Within DFT (PBE), half-Heusler MnIrSn is found to have a Mn spin magnetic moment ms of 3.52 μ_B.
Within DFT-LDA, triclinic CuSO4·5H2O (P-1, triclinic) (remark: in its own antiferromagnetic order) is found to have a net magnetization of 0.00 μB/atom.
Nb5Ga3 (I4/mcm) was studied in B3LYP, where its unit-cell edge length a equals 10.414 Å and its lattice parameter c equals 5.094 Å. In the lab, it shows a = 10.32, c = 5.06 Å (W5Si3 type).
Within RPBE, orthorhombic CeTe3 (Cmcm, orthorhombic) (remark: it relaxed far from the starting structure) is found to have a Ce spin magnetic moment ms of 0.75 μ_B.
Within r2SCAN meta-GGA, monoclinic CsBi4Te6 (C2/m, monoclinic) is found to have a unit-cell edge length a of 52.593 Å, a unit-cell parameter b of 4.432 Å and a lattice parameter c of 14.715 Å. Experimentally, it has a = 51.92, b = 4.402, c = 14.512 Å (single crystal, 293 K, single-crystal X-ray diffraction, on the paper's own axes).
Within r2SCAN meta-GGA, monoclinic CaTiSiO5 (C2/c, monoclinic) is found to have a cohesive energy per atom of 6.53 eV atom⁻¹.
Within PBE0, Li3BO3 (P21/c) is found to have a calculated minimum direct band gap of 7.98 eV.
monoclinic RbBa2P5O15 (Pc, monoclinic) was studied in vdW-DF2, where its ΔHf equals -2.55 eV atom⁻¹.
Within DD-RSH-CAM with spin-orbit coupling, trigonal CaI2 (P-3m1, trigonal) (geometry optimized at the r²SCAN+rVV10 level) is found to have a calculated band gap of 5.52 eV. Experimentally, CaI2 (P-3m1) has a band gap of 6.0 eV.
orthorhombic Ru2Si3 was studied in r2SCAN0, where its calculated band gap equals 1.81 eV. Experimentally, it has a band gap of 0.7 eV (low-temperature, thermal gap, approximate).
GdSi (Pnma) was studied in r2SCAN+rVV10, where its ΔHf equals -0.86 eV atom⁻¹.
A-type Ce2O3 was studied in vdW-DF3-opt2, where its net magnetization equals 0.40 μB/atom.